Calculated properties

formula; symmetry; case; functional; remark; result; lab value
rhombohedral KIrS2; No. 166; -; DFT (LDA); -; "calculated widest DOS gap near the Fermi level EF 1.039 eV; calculated HOMO-LUMO gap 1.039 eV"; -
cubic AgBC4N4 (silver tetracyanoborate); No. 215; Cr on the B site, 1 of 4 replaced; DFT-r2SCAN; -; "calculated widest DOS gap near the Fermi level EF 1.716 eV; calculated HOMO-LUMO gap 0.000 eV"; -
wurtz-stannite Ag2CdSiS4; -; Bi on the Cd site, 1 of 4 replaced; HISS; -; "calculated widest DOS gap near the Fermi level EF 1.548 eV; calculated HOMO-LUMO gap 1.548 eV; net spin magnetic moment per cell 1 μB; maximum local spin moment 0.348 μB"; undoped Ag2CdSiS4 (Pmn21): band gap 2.56 eV (powder, diffuse reflectance)
CdZn3STe3; Pm; neutral Te vacancy (site 2 of 3), 32-atom cell; DFT-HSE06; -; "calculated widest DOS gap near the Fermi level EF 1.988 eV; calculated HOMO-LUMO gap 1.988 eV"; -
trigonal AuAgF6; No. 149; S on the F site, 1 of 18 replaced; DFT-r2SCAN; -; "calculated widest DOS gap near the Fermi level EF 0.330 eV; calculated HOMO-LUMO gap 0.330 eV"; -
monoclinic ordered Hg0.6Zn0.4Te; No. 5; Cd on the Hg site (site 2 of 2), 1 of 9 replaced; DFT-HSE06; -; "calculated widest DOS gap near the Fermi level EF 0.833 eV; calculated HOMO-LUMO gap 0.833 eV"; -
1T-TiS2; P-3m1; Au substituting for Ti, 1 in 9; HSE06+D3(BJ); -; "calculated widest DOS gap near the Fermi level EF 0.433 eV; calculated HOMO-LUMO gap 0.000 eV"; TiS2 (P-3m1): band gap 0.3 eV (give or take 0.1, an indirect gap, at an unstated temperature, by angle-resolved photoemission, on a nearly stoichiometric sample)
rhombohedral Ba2La2CoTe2O12; No. 148; neutral O vacancy (next to 1 Co and 1 Te), supercell of 38 atoms; DFT-HSE06; -; "calculated widest DOS gap near the Fermi level EF 2.796 eV; calculated HOMO-LUMO gap 2.796 eV; net spin magnetic moment per cell 6 μB; maximum local spin moment 2.694 μB"; -
Ga2AlPAs2; C2; neutral As vacancy (site 3 of 4), 48-atom cell; DD-r2SCANH; doubtful; calculated widest DOS gap near the Fermi level EF 0.849 eV; -
SrSnO3; R-3c; Si substituting for Sn, 1 in 8; GW (G0W0 from r2SCAN); -; "calculated widest DOS gap near the Fermi level EF 3.809 eV; calculated HOMO-LUMO gap 3.809 eV"; undoped SrSnO3 (orthorhombic perovskite, Pnma): band gap 4.27 eV (indirect)
orthorhombic FrK3Cl4; No. 65; -; DFT-HSE06; -; "calculated widest DOS gap near the Fermi level EF 5.919 eV; calculated HOMO-LUMO gap 5.919 eV"; -
cubic NaAg3S2; No. 227; neutral Ag vacancy, supercell of 24 atoms; rev-vdW-DF2; -; "calculated widest DOS gap near the Fermi level EF 0.977 eV; calculated HOMO-LUMO gap 0.000 eV"; -
trigonal TlGeSbBr6; No. 149; neutral interstitial O, supercell of 27 atoms; DFT-HSE06; -; "calculated widest DOS gap near the Fermi level EF 2.164 eV; calculated HOMO-LUMO gap 0.315 eV"; -
6H-Ba4Ta2O9; No. 176; Lu on the Ba site (site 3 of 3), 1 of 8 replaced; DFT-HSE06; -; "calculated widest DOS gap near the Fermi level EF 3.522 eV; calculated HOMO-LUMO gap 1.495 eV; net spin magnetic moment per cell 1 μB; maximum local spin moment 0.235 μB"; -
tetragonal LiZn2GaO4; No. 121; neutral Li on the Zn site, supercell of 32 atoms; DFT-HSE06; -; "calculated widest DOS gap near the Fermi level EF 3.449 eV; calculated HOMO-LUMO gap 0.000 eV; net spin magnetic moment per cell 1 μB; maximum local spin moment 0.185 μB"; -
chalcopyrite ZnSiP2; I-42d; Ru substituting for Si, 6.25% Ru; DFT (LDA); -; "calculated widest DOS gap near the Fermi level EF 0.847 eV; calculated HOMO-LUMO gap 0.847 eV"; undoped ZnSiP2 (chalcopyrite, I-42d): band gap 2.07 eV (pseudodirect)